Computed values

When lead bismuth oxybromide (P4mm, #99) is calculated with HSE06 with spin-orbit coupling, the uniaxial spin fraction at the CB edge (HSE06) is 50 %, the spin splitting at the bottom of the conduction band with the HSE06 hybrid functional is 36 meV, the energy gap Eg from the HSE06 hybrid functional with spin–orbit interaction is 2.81 eV, the HSE06 spin splitting at the valence band maximum is 139 meV, the Rashba parameter at the conduction band minimum (HSE06) is 0.69 eV Å and the overall single-axis fraction of the CBM spin texture (HSE06) is 50 %. Experimentally, PbBiO2Br (alloy, I4/mmm) has a band gap of 2.47 eV (optical absorption edge). We ran HSE06 with spin-orbit coupling on bromine pentafluoride (Cmc2_1, #36) and found that its uniaxial spin fraction at the CB edge (HSE06) is 88 %, its spin splitting at the bottom of the conduction band with the HSE06 hybrid functional is 58 meV, its energy gap Eg from the HSE06 hybrid functional with spin–orbit interaction is 5.22 eV, its HSE06 spin splitting at the valence band maximum is 6 meV, its Rashba parameter at the conduction band minimum (HSE06) is 0.27 eV Å and its overall single-axis fraction of the CBM spin texture (HSE06) is 87 %. We ran HSE06 with spin-orbit coupling on Sb4Te3Se3 (Cm) and found that its uniaxial spin fraction at the CB edge (HSE06) is 51 %, its spin splitting at the bottom of the conduction band with the HSE06 hybrid functional is 188 meV, its energy gap Eg from the HSE06 hybrid functional with spin–orbit interaction is 0.08 eV, its HSE06 share of the spin texture along one axis near the VBM is 55 %, its HSE06 spin splitting at the valence band maximum is 115 meV and its Rashba parameter at the conduction band minimum (HSE06) is 3.14 eV Å. When Sb2Se1.5Te1.5 (alloy) is measured, the optical gap is 0.09 eV (optical properties). We ran HSE06 with spin-orbit coupling on TlGeI2Cl (Cm) and found that its uniaxial spin fraction at the CB edge (HSE06) is 99 %, its spin splitting at the bottom of the conduction band with the HSE06 hybrid functional is 47 meV, its energy gap Eg from the HSE06 hybrid functional with spin–orbit interaction is 0.95 eV, its HSE06 share of the spin texture along one axis near the VBM is 54 %, its HSE06 spin splitting at the valence band maximum is 1 meV and its Rashba parameter at the conduction band minimum (HSE06) is 1.48 eV Å. We ran HSE06 with spin-orbit coupling on SrBiO2I (I4mm, #107) and found that its uniaxial spin fraction at the CB edge (HSE06) is 50 %, its spin splitting at the bottom of the conduction band with the HSE06 hybrid functional is 400 meV, its energy gap Eg from the HSE06 hybrid functional with spin–orbit interaction is 2.43 eV, its HSE06 spin splitting at the valence band maximum is 0.000 meV, its Rashba parameter at the conduction band minimum (HSE06) is 1.80 eV Å and its Rashba spin-orbit coupling parameter at the top of the valence band in HSE06 is 0.00 eV Å. We ran HSE06 with spin-orbit coupling on KSnAs (P63mc) and found that its uniaxial spin fraction at the CB edge (HSE06) is 50 %, its spin splitting at the bottom of the conduction band with the HSE06 hybrid functional is 8 meV, its energy gap Eg from the HSE06 hybrid functional with spin–orbit interaction is 0.78 eV, its HSE06 share of the spin texture along one axis near the VBM is 50 %, its HSE06 spin splitting at the valence band maximum is 56 meV and its Rashba parameter at the conduction band minimum (HSE06) is 0.60 eV Å. Measurements on it find a band gap of 0.65 eV (powder, diffuse reflectance). We ran HSE06 with spin-orbit coupling on Tl2CdAs2Te5 (P3m1, #156) and found that its uniaxial spin fraction at the CB edge (HSE06) is 50 %, its spin splitting at the bottom of the conduction band with the HSE06 hybrid functional is 24 meV, its energy gap Eg from the HSE06 hybrid functional with spin–orbit interaction is 0.36 eV, its HSE06 spin splitting at the valence band maximum is 85 meV, its Rashba parameter at the conduction band minimum (HSE06) is 1.08 eV Å and its overall single-axis fraction of the CBM spin texture (HSE06) is 50 %. We ran HSE06 with spin-orbit coupling on rhombohedral BiAlO3 (R3c) and found that its uniaxial spin fraction at the CB edge (HSE06) is 51 %, its spin splitting at the bottom of the conduction band with the HSE06 hybrid functional is 38 meV, its Rashba parameter at the conduction band minimum (HSE06) is 0.56 eV Å and its overall single-axis fraction of the CBM spin texture (HSE06) is 43 %.